YSeF (Pnma): theory against experiment

Volume. Calculations give 21.92 Å³/atom with PET-MAD-S 1.6 (machine-learned potential), 21.35 Å³/atom with r2SCAN+D4, 20.64 Å³/atom with DFT-LDA, 21.5 Å³/atom with r²SCAN, 21.39 Å³/atom with GGA-PBEsol, 22.04 Å³/atom with HSE, 21.54 Å³/atom with the learned potential PET-MAD, at its own relaxed structure and not DFT's and 21.95 Å³/atom with HISS. Experiment gives 21.28 Å³/atom (diffraction).